DFT results

CsRbPdIBr₅ (space group Imm2) | rev-vdW-DF2 (remark: without LO-TO splitting) | highest-frequency Γ mode without LO–TO splitting: 243 cm-1
orthorhombic TiPtSi (space group Pnma, orthorhombic), (001) biaxial strain, ε = -0.8% | PET-OMAD-S (machine-learned potential) (remark: without LO-TO splitting) | highest-frequency Γ mode without LO–TO splitting: 443 cm-1
rock-salt niobium monocarbide, (111) biaxial strain, ε = -1.5% | DFT-PBEsol (remark: without LO-TO splitting) | highest-frequency Γ mode without LO–TO splitting: 563 cm-1 [experimental value: unstrained NbC (Fm-3m): zone-centre TO phonon 17 THz (zone-centre optical mode, TO and LO not distinguished)]
orthorhombic TiW (space group Cmmm, orthorhombic), (010) biaxial strain, ε = +3% | EAM (force field) (remark: without LO-TO splitting) | highest-frequency Γ mode without LO–TO splitting: 251 cm-1
orthorhombic Ga$_2$PAs (space group Pmn2$_1$, orthorhombic), (001) biaxial strain, ε = -1% | DFT-PBEsol (remark: without LO-TO splitting) | highest-frequency Γ mode without LO–TO splitting: 370 cm-1
BN, sheet, +2% biaxial strain in its plane | DFT-PBE (remark: without LO-TO splitting) | highest-frequency Γ mode without LO–TO splitting: 1234 cm-1
rhombohedral Sb₂SSeTe (space group R3m), (0001) biaxial strain, ε = -2.25% | PBE+D3(BJ) (remark: without LO-TO splitting) | highest-frequency Γ mode without LO–TO splitting: 219 cm-1
ZrSiTe (space group P4/nmm) | PET-OMAD-S+D3(BJ) (machine-learned potential) (remark: without LO-TO splitting) | highest-frequency Γ mode without LO–TO splitting: 334 cm-1
IrNiSi (space group P63/mmc) | revPBE (remark: without LO-TO splitting) | highest-frequency Γ mode without LO–TO splitting: 384 cm-1
GeBrI, 2D sheet | MACE-MPA-0 (machine-learned potential) (remark: without LO-TO splitting) | highest-frequency Γ mode without LO–TO splitting: 184 cm-1
chalcopyrite LiGaTe2 (space group I-42d) | DFT-PBE (remark: without LO-TO splitting) | highest-frequency Γ mode without LO–TO splitting: 304 cm-1 [experimental value: highest zone-centre phonon 340 cm⁻¹ (Raman and infrared spectra)]
rock-salt scandium monosulfide | DFT-PBE (remark: without LO-TO splitting) | highest-frequency Γ mode without LO–TO splitting: 304 cm-1